Simulation summary

When Al5N2P2Sb (R3m, rhombohedral) (at the lattice parameters of Ga5N2P2Sb) is calculated with DFT-PBEsol (remark: doubtful), the density of states within about 0.2 eV of the Fermi energy is 0.227 states/eV per atom.
We ran DFT-PBEsol on Au2Al (Fm-3m) and found that its volume is 18.1 Å³ per atom.
When InB3Sb4 (P-4m2, tetragonal) is calculated with LDA+SOC, the density of states within about 0.2 eV of the Fermi energy is 0.134 states/eV per atom.
When BiSbV2O8 (P2, monoclinic) is calculated with SevenNet-0+D3(BJ) (machine-learned potential), the bulk elastic modulus is 24 GPa.
We ran DFT-HSE06 on SrHfPdAs2 (I-4m2) and found that its lowest optical-branch frequency at the BZ center (negative for an imaginary mode) is 63.11 cm-1.
When hexagonal close-packed strontium is calculated with DFT-HSE06, the density of states within about 0.2 eV of the Fermi energy is 1.020 states/eV per atom and the ⟨vF⟩ is 4.204 10⁵ m/s.
When ZnPbF6 (R-3, rhombohedral) (+3% [1-100] uniaxial strain, lateral dimensions fixed) is calculated with DFT-r2SCAN, the energy difference ΔE with respect to the unstrained lattice is 1.712 meV/atom and the uniaxial tensile stress (negative in compression) is 1.274 GPa.
When Ta2W3CN4 (P-6m2) (on the lattice of Ta2Nb3CN4) is calculated with DFT (LDA), the density of states within about 0.2 eV of the Fermi energy is 0.431 states/eV per atom.
We ran DFT-PBEsol on KMgTlF4 (I4mm, tetragonal) and found that its lowest optical-branch frequency at the BZ center (negative for an imaginary mode) is 61.38 cm-1, its mean electronic dielectric constant ε∞ is 2.757, its polarization-averaged long-wavelength refractive index is 1.661 and its optical anisotropy Δn (ne − no) is -0.062.
When ScInSe2 (P6_3/mmc, hexagonal) is calculated with DFT-PBEsol, the lowest optical-branch frequency at the BZ center (negative for an imaginary mode) is 41.52 cm-1.
When CsNa2TaS4 (I-42m, tetragonal) is calculated with PET-MAD-S 1.6 (machine-learned potential), the ΔEf is -1.43 eV/atom.
When Mg2Zn2S3O (Cm, monoclinic) is calculated with r2SCAN+D4, the mean electronic dielectric constant ε∞ is 4.541 and the polarization-averaged long-wavelength refractive index is 2.131.
We ran MACE-MPA-0+D3(BJ) (machine-learned potential) on La4C4SO3 (Cm, monoclinic) and found that its shear modulus (VRH average) is 18.78 GPa, its E_VRH is 52.03 GPa, its highest Γ-point phonon frequency of the simulation cell is 1807 cm-1, its νH is 0.385, its longitudinal acoustic velocity (polycrystalline average) is 4.488 km/s and its aggregate shear-wave velocity VS is 1.940 km/s.
When Ti2Se (P63/mmc) is calculated with BEEF-vdW, the volume is 17.7 Å³ per atom. In experiments on Ti2Se (Pnnm), the volume is 16.46 Å³/atom (diffraction).
We ran DFT-PBEsol on K2Li2PtO4 (C2/m, monoclinic) (-0.5% [001] uniaxial strain) and found that its lowest optical-branch frequency at the BZ center (negative for an imaginary mode) is 85.23 cm-1.
When SrBeSbH (P3m1) (+1.5% uniaxial strain along [0001]) is calculated with DD-PBE0, the calculated direct band gap is 2.735 eV.
When ScInN2 (I41/amd) is calculated with DD-RSH-CAM, the calculated direct band gap is 2.700 eV.
We ran rVV10 on TaV5Se4 (Cmmm, orthorhombic) and found that its bulk elastic modulus is 71 GPa.
When Cd3Zn3SeTe5 (P3m1, trigonal) is calculated with DFT-PBEsol (remark: doubtful: the gap is so narrow that the bands may be inverted), the me* is 0.07 m_e.
We ran DFT-PBEsol on TaNbCuAl3 (R3m) (+2% uniaxial strain along [1-100]) and found that its energy difference ΔE with respect to the unstrained lattice is 5.179 meV/atom and its uniaxial tensile stress (negative in compression) is 5.534 GPa.
We ran DFT-PBEsol on Sr2AuO2I (R-3m) and found that its mean electronic dielectric constant ε∞ is 4.307, its polarization-averaged long-wavelength refractive index is 2.075 and its optical anisotropy Δn (ne − no) is 0.020.
We ran DFT-HSE06 on TaPd6Sn (P4/mmm) (remark: without LO-TO splitting) and found that its highest-frequency Γ mode without LO–TO splitting is 215 cm-1.
We ran DFT-PBEsol on ordered Cs0.5KRb0.5AuP (Pm, monoclinic) and found that its me* is 0.40 m_e.
We ran DFT-PBEsol on ZrTiBSe (R3m, rhombohedral) and found that its Debye temperature ΘD from the average sound velocity is 535.8 K.